Computed values

CuZr [Cm, No. 8] | r2SCAN meta-GGA | mean atomic volume 17.4 Å³ per atom
PtTiSi [F-43m, No. 216] | r2SCAN+rVV10 | G 78 GPa | Young's modulus E 206 GPa
Cs2GeI2Cl2 [Fmm2, No. 42] | HSEsol | calculated minimum direct band gap 2.94 eV | calculated band gap including spin-orbit coupling 2.87 eV | crystal density 4.00 g/cm³ | signed distance to the hull of all other phases (positive above) -14 meV per atom
Pd6TbLi [Fm-3m, No. 225] | r2SCAN meta-GGA | ΔEf -0.53 eV atom⁻¹
NaLiMn3S4 [P-42m] | r2SCAN meta-GGA | maximum on-site magnetic moment 4.13 Bohr magnetons | saturation magnetization 0.00 T | energy advantage of parallel spin alignment over the best alternative arrangement -354 meV per magnetic atom
dimanganese trioxide (Mn2O3) [C2/c, No. 15] | r2SCAN+rVV10 | mean atomic volume 10.1 Å³ per atom; vs measured: Mn2O3 (Ia-3): volume 10.45 Å³/atom (diffraction)
Mn2Se3 [R-3m, No. 166] | r2SCAN meta-GGA | crystal density 5.34 g/cm³ | signed distance to the hull of all other phases (positive above) 37 meV per atom | cohesive energy 3.55 eV atom⁻¹ | DOS at EF 0.22 per eV per atom
AcCoO3 [Imma] | HSE06 hybrid DFT | calculated minimum direct band gap 2.31 eV | crystal density 9.39 g/cm³
AgCs6SbTe [Imm2, No. 44] | r2SCAN+rVV10 | ΔEf -0.59 eV atom⁻¹
Ca3Au3Sb4 [I-43d] | r2SCAN meta-GGA | calculated energy gap 0.00 eV
SnTl4S3 [Cc, No. 9] | r2SCAN+rVV10 | magnetic moment 0.00 μB per atom
PtPrSi [P63/mmc, No. 194] | DFT (PBE) | mean atomic volume 22.0 Å³ per atom
SnRaSe2 [Cm, No. 8] | vdW-DF-cx | magnetic moment 0.00 μB per atom
M-type LuTaO4 [C2/c] | DFT (PBE) | calculated minimum direct band gap 4.25 eV
CrVO3 [R3c], double counting: following, kelvin: 600 | PBEsol+DMFT at 600 K | relative spectral weight of the magnetic ions at the poorer edge of that gap 73 %
W2Ta [C2/m, No. 12] | DFT (PBE) | magnetic moment 0.00 μB per atom